{"formula": "orthoferrite EuFeO3", "sg": "Pnma", "observed": "formation enthalpy -1286 kJ/mol (298.15 K, solid-state electrochemical cells and DSC)", "xc": "r2SCAN+U", "formation energy [eV/atom]": -2.51}
{"formula": "tetragonal AlRhNpO6", "sg": "P42nm", "xc": "r2SCAN", "formation energy [eV/atom]": -2.49}